{"compound": "monoclinic Cd4HgS4Se(010)", "space_group": "Cm, #8", "system": "4.2 Å film", "method": "SOGGA", "theoretical smallest direct gap [eV]": 1.890}
{"compound": "orthorhombic GaTaO4 (gallium orthotantalate)", "space_group": "Pna21, #33", "system": "(010) surface plane, 9.3 Å film", "method": "GGA-PBEsol", "theoretical smallest direct gap [eV]": 3.299}
{"compound": "rhombohedral TiCl2 (titanium(II) chloride)", "space_group": "R3m, #160", "system": "sheet, 1 layer", "method": "HSE06+D3(BJ)", "theoretical smallest direct gap [eV]": 1.539, "hole mass (harmonic mean over directions) [m_e]": 0.447}
{"compound": "monoclinic Sn5S6", "space_group": "C2/m, #12", "method": "HISS", "theoretical smallest direct gap [eV]": 1.164}
{"compound": "trigonal Tl2GeF6 (thallium hexafluorogermanate)", "space_group": "P-3m1, #164", "method": "HSE12", "theoretical smallest direct gap [eV]": 6.348}
{"compound": "RbBiF6", "space_group": "R-3", "system": "(11-20) surface, 7.8 Å film", "method": "HISS", "theoretical smallest direct gap [eV]": 6.471}
{"compound": "orthorhombic Ba2CaS3(001)", "space_group": "Immm, #71", "system": "13.0 Å film", "method": "HSE06 hybrid DFT", "theoretical smallest direct gap [eV]": 3.049}
{"compound": "rhombohedral ordered CdSe0.6Te0.4(010)", "space_group": "R3m, #160", "system": "6.6 Å film", "method": "HSE06 hybrid DFT", "theoretical smallest direct gap [eV]": 2.228, "measured": "CdSe0.6Te0.4 (hexagonal, P63mc): band gap = 1.55 eV (film, optical absorption)"}
{"compound": "monoclinic K2MoO2S2 (potassium dioxodithiomolybdate)", "space_group": "C2/c, #15", "method": "r2SCAN+rVV10", "theoretical smallest direct gap [eV]": 2.447}
{"compound": "rhombohedral NaHgF3(11-20)", "space_group": "R3c, #161", "system": "8.8 Å film", "method": "HSE06 hybrid DFT", "theoretical smallest direct gap [eV]": 3.973}
{"compound": "orthorhombic SnSeTe(010)", "space_group": "Pnma, #62", "system": "8.1 Å film", "method": "GGA-PBEsol", "theoretical smallest direct gap [eV]": 0.562}
{"compound": "trigonal GaAlPAs(11-20)", "space_group": "P3m1, #156", "system": "3.9 Å film", "method": "evGW0@r2SCAN", "theoretical smallest direct gap [eV]": 3.930}